{"compound": "bismuth indium oxide (Bi5In2O12)", "space_group": "C2/m, #12", "method": "DFT (r2SCAN)", "enthalpy of formation [eV atom⁻¹]": -1.27}
{"compound": "WNi8", "space_group": "I4/mmm", "method": "r²SCAN+rVV10", "modulus of elasticity in shear [GPa]": 104, "tensile modulus [GPa]": 275}
{"compound": "Ca-Al-Bi compound Ca5Al2Bi6", "space_group": "Pbam, #55", "method": "r²SCAN+rVV10", "ρλ product [10⁻¹⁶ Ω m²]": 74.4, "resistivity × electron MFP, best axis [10⁻¹⁶ Ω m²]": 54.9, "(ρλ)_max (worst axis) [10⁻¹⁶ Ω m²]": 211.4, "signed spin polarisation of the current (majority +, minority −) [%]": 0.00}
{"compound": "BaW2O4(PO4)2", "space_group": "P2_1/c, #14", "method": "DFT (r2SCAN)", "net magnetization [Bohr magnetons per atom]": 0.00}
{"compound": "As3Se2S", "space_group": "P-3m1", "method": "G0W0 from HSE06 with spin-orbit coupling", "E_inv (G0W0, negative for inverted bands) [eV]": -0.06, "class margin from G₀W₀ quasiparticle energies [eV]": 0.06}
{"compound": "GaTaO4 (gallium tantalate)", "space_group": "Pnc2, #30", "method": "an optimally tuned hybrid (PBE-based, with a spin-orbit correction)", "offset of the lowest direct gap above the band gap, calculated with the optimally tuned hybrid [eV]": 0.17}
{"compound": "SiS2", "space_group": "P21/c", "method": "HSE06, without spin-orbit coupling", "theoretical photodiode band gap [eV]": 4.12}
{"compound": "Cr-Ru compound Cr8Ru", "space_group": "R-3, #148", "method": "DFT (r2SCAN)", "modulus of elasticity in shear [GPa]": 117, "tensile modulus [GPa]": 268}
{"compound": "cadmium manganese tin oxide (CdMnSn2O6)", "space_group": "R3, #146", "method": "HSE06, on the structure from r²SCAN", "ion-clamped dielectric constant": 4.03}
{"compound": "Mn3(BO3)2 (manganese orthoborate)", "space_group": "Pnnm, #58", "method": "hybrid DFT (HSE06)", "theoretical direct band gap [eV]": 4.28}
{"compound": "cubic barium chloride", "method": "r²SCAN+rVV10", "net magnetization [Bohr magnetons per atom]": 0.00}
{"compound": "Na2UTeO7", "space_group": "Imma, #74", "system": "temperature: 900, bands: hse06, carriers: electrons, doping: 19", "method": "strained cells' stresses (r²SCAN)", "P-wave modulus (AMSET input) [GPa]": 127}
{"compound": "terbium iron germanide (TbFe2Ge2)", "space_group": "I4/mmm, #139", "method": "DFT (r2SCAN)", "remark": "4f moments left out", "largest atomic magnetic moment [μ_B]": 2.77, "volume magnetization μ0M [T]": 0.74, "unsigned degree of spin polarisation at EF [%]": 5, "energy gain of the FM state over the most stable alternative spin configuration [meV per magnetic atom]": 32, "measured": "saturation moment per atom 1.7 μB (in a saturating field, along c, 2 K, SQUID magnetisation at 70 kOe)"}
{"compound": "lanthanum gallium selenide (LaGaSe2)", "space_group": "Pm, #6", "method": "Boltzmann equation in r²SCAN+rVV10", "fraction of the phonon thermal conductivity carried by interband tunneling at 300 K (r2SCAN BTE) [%]": 2.01, "highest-to-lowest directional ratio of lattice thermal conductivity κl at 300 K obtained by solving the BTE with r2SCAN force constants": 1.24, "lowest principal lattice thermal conductivity at 300 K from the phonon Boltzmann equation with r2SCAN force constants [W m⁻¹ K⁻¹]": 3.22, "average phonon linewidth-to-frequency ratio at 300 K from the Boltzmann transport equation with r2SCAN [%]": 1.59, "mean phonon thermal conductivity κph at 300 K calculated using r2SCAN with van der Waals corrections [W m⁻¹ K⁻¹]": 3.55}
{"compound": "AgMn(PO4)2", "space_group": "C2/m, #12", "method": "r²SCAN+U", "theoretical density [g/cm^3]": 4.23, "energy relative to competing phases [meV atom⁻¹]": 16}
{"compound": "manganese iron arsenide (MnFeAs)", "space_group": "P-62m, #189", "system": "(11-21)-oriented surface", "method": "DFT (r2SCAN)", "surface energy per unit area [J m-2]": 0.90}